Computed values

Task: estimate the r2SCAN+rVV10 result for tetragonal SnZn2Pt2Sb (P-4m2).
Answer: atomic volume 19.4 Å3/atom

Task: estimate the DFT (PBEsol) result for Ti2H3 (P-4m2).
Answer: atomic volume 8.1 Å3/atom

Q: What does r2SCAN meta-GGA give for cubic GaMn3C (Pm-3m)?
A: The total magnetic moment per atom is 0.00 μ_B/atom.
Measurements on GaMn3C (Pm-3m) find a saturation moment per atom of 0.6622 μB (powder, in a saturating field, 4.2 K, high-field magnetisation).

Q: What does r2SCAN+rVV10 give for orthorhombic InBa2SbSe5 (Cmc21)?
A: The atomic volume is 29.9 Å3/atom.
When it is measured, the volume is 29.56 Å³/atom (153 K, diffraction).

Task: estimate the r2SCAN meta-GGA result for hexagonal ZnHgSr (P63/mmc).
Answer: atomic volume 26.7 Å3/atom

Q: What does r2SCAN, for the best-conducting or the mean polarisation give for Lu3Pd2PtPb3 (P-62m)?
A: The lowest plasmon excitation energy (polarization-averaged or polarized along the best-conducting direction) is 13.53 eV.

Task: estimate the DFT (PBEsol) result for orthorhombic VThB4 (Cmmm).
Answer: PBEsol orientation-averaged coefficient of linear thermal expansion α at room temperature in the full quasiharmonic approximation 5.1 ×10⁻⁶ K⁻¹ and degree of compensation of positive thermal expansion by NTE modes at room temperature, calculated with PBEsol 0.0 %

Task: estimate the r2SCAN meta-GGA result for RbCaSb (P4/nmm).
Answer: atomic volume 41.1 Å3/atom